Computed values

HSE06 hybrid DFT gives Zn2PbSi6As8 (space group P4332) a calculated band-gap energy of 1.1 eV.

r2SCAN meta-GGA gives Er5Rh2B8 (space group Cmmm) (nonmagnetic calculation) (remark: 4f levels left out) a calculated band-gap energy of 0.0 eV.

HSE06 hybrid DFT gives Sr2LaAlO5 (space group Ima2) a calculated band-gap energy of 5.6 eV.

r2SCAN meta-GGA predicts that BeAl2GeN4 (space group I-42m) has a calculated band-gap energy of 3.9 eV.

DD-r2SCANH with spin-orbit coupling gives Li2Ba2Mg2Al2GeSiN8 (space group C2) a calculated band-gap energy of 4.3 eV.

r2SCAN meta-GGA predicts that Na9Ir8O24 (space group P-1) has a calculated band-gap energy of 0.0 eV.

r2SCANh gives SrPb2Hf2S7 (space group Cmc21) a calculated band-gap energy of 2.1 eV.

r2SCAN meta-GGA predicts that Ti2AuC (space group P4/nmm) has a calculated band-gap energy of 0.0 eV.

HSE06 hybrid DFT gives ThZr2N4 (space group Cmcm) a calculated band-gap energy of 0.4 eV.

r2SCANh gives Lu15AgBi16O48 (space group P1) a calculated band-gap energy of 2.6 eV.

HSE06 hybrid DFT predicts that Cu4Ga3AlTe8 (space group P-4) has a calculated band-gap energy of 1.5 eV. Experimentally, CuAl0.25Ga0.75Te2 (alloy, I-42d) has a band gap of 1.34 eV (nanostructure).

HSE06 hybrid DFT predicts that Cd4TeSe3 (space group Pmm2) has a calculated band-gap energy of 1.3 eV.